DFT results

At the r2SCAN+D3(BJ) level, the (110) surface of ZnTe (F-43m) (19.3 Å film) shows an IP of 5.36 eV. Experimentally, it has an ionisation energy of 5.75 eV ((110) face). According to MS2, the (0001) surface of alpha-quartz SiO2 (P3221) (9.1 Å film) has an IP of 8.55 eV. Measurements on SiO2 (amorphous) find an ionisation energy of 9.4 eV. At the HSE06@PBE level, the (100) surface of HfSiO4 (Pmn21) (8.9 Å film) shows an IP of 7.04 eV. At the HSE03 level, a sheet of Pt1 S2 shows an IP of 6.83 eV. According to r2SCAN+rVV10, a sheet of GeSb2Te4 (R3m) (1 layer) (remark: doubtful) has an IP of 4.65 eV. At the PBE level, tetragonal PtS(101) (12.2 Å film) shows an IP of 5.42 eV. At the PBEsol+D3(BJ) level, wurtzite GaSb(101̄0) (14.9 Å film) shows an IP of 4.34 eV. In experiments on GaSb (F-43m), the ionisation energy is 4.76 eV. At the PBEsol+U level, bronze-phase TiO₂(110) (10.6 Å film) shows an IP of 7.19 eV. When TiO2 (P42/mnm) is measured, the ionisation energy is 7.67 eV (single crystal, (110) face, UPS work function plus XPS valence-band edge). According to BLYP, the (11-20) surface of LuYO3 (P3m1) (5.4 Å film) has an IP of 3.42 eV. According to PW91, Al1 In5 N6(101̄0) (P31m) (10.4 Å film) has an IP of 5.39 eV. According to PBEsol, ordered Cd₀.₅Hg₀.₅Se(112̄0) (P3m1) (6.5 Å film) has an IP of 5.69 eV. According to PBEsol, ordered Zr₀.₅Ti₀.₅O₂(100) (P2₁) (9.9 Å film) has an IP of 7.31 eV. At the r2SCAN level, a sheet of Pt1 S3 Se3 Sn2 (Cm) (1 layer) (remark: doubtful) shows an IP of 6.03 eV. At the PBEsol level, a sheet of Bi2 S1 Se1 Te1 shows an IP of 5.91 eV. According to vdW-DF-C09, a sheet of ordered In₀.₅Ga₀.₅Se (P3m1) (3 layers) (remark: doubtful) has an IP of 5.37 eV. According to LDA, a sheet of As1 F1 Mo1 (R3m) (1 layer) (remark: doubtful) has an IP of 5.96 eV. At the PBE level, ilmenite MgTiO₃(0001) (13.9 Å film) shows an IP of 5.87 eV. According to LDA, the (11-20) surface of In2PSb (P3m1) (8.9 Å film) has an IP of 5.16 eV. At the r2SCAN level, a (11-20) film of As2 Cd1 Si1 (about 8 Å thick (on the ordered crystal's own axes)) shows an IP of 5.09 eV. According to PBEsol, the (110) surface of Rb3BrI2 (P4/mmm) (9.1 Å film) has an IP of 5.04 eV. According to PBEsol, BCT-ZnO(100) (11.1 Å film) has an IP of 5.72 eV. In experiments on ZnO (P63mc), the ionisation energy is 7.92 eV. According to PBEsol, the (010) surface of AlGa5P6 (Cm) (5.8 Å film) has an IP of 5.41 eV. At the SCAN level, N1 Nb1(110) (I4₁md) (7.1 Å film) shows an IP of 2.79 eV. At the LDA level, a sheet of 1T-HfSe₂ (P3̄m1) (5 layers) shows an IP of 5.66 eV. At the PBE+D3(BJ) level, zinc-blende CdSe(110) (F4̄3m) (8.8 Å film) shows an IP of 5.74 eV. Experiment gives CdSe (phase not stated) an ionisation energy of 6.62 eV (single crystal, (110) face, 1x1 surface). At the LDA level, CuPt-ordered InAs₀.₅Sb₀.₅(112̄0) (R3m) (4.4 Å film) shows an IP of 5.11 eV. At the PBEsol level, 4H-SiC(101̄0) (P6₃mc) (10.7 Å film, hydrogen-capped) shows an IP of 4.85 eV. At the HSE06@PBE level, a sheet of S1 Se3 Sn1 Zr1 (Cm) (1 layer) shows an IP of 6.45 eV. At the HSE06@PBE level, S2 Zr1(001) (P2₁/c) (6.2 Å film) shows an IP of 6.99 eV. Experimentally, S2 Zr1 (P-3m1) has an ionisation energy of 6.9 eV (single crystal, (001) face, photoemission threshold). According to r2SCAN+D3(BJ), Al1 Ga1 N6 Sc4(010) (C2/m) (13.8 Å film) has an IP of 3.40 eV. At the HSE06@PBE level, ordered Ga₀.₅Al₀.₅As(010) (Cm) (4.0 Å film) shows an IP of 6.05 eV. According to PBE0@PBE, the (010) surface of beta-RuP4 (P-1) (13.2 Å film) has an IP of 5.97 eV.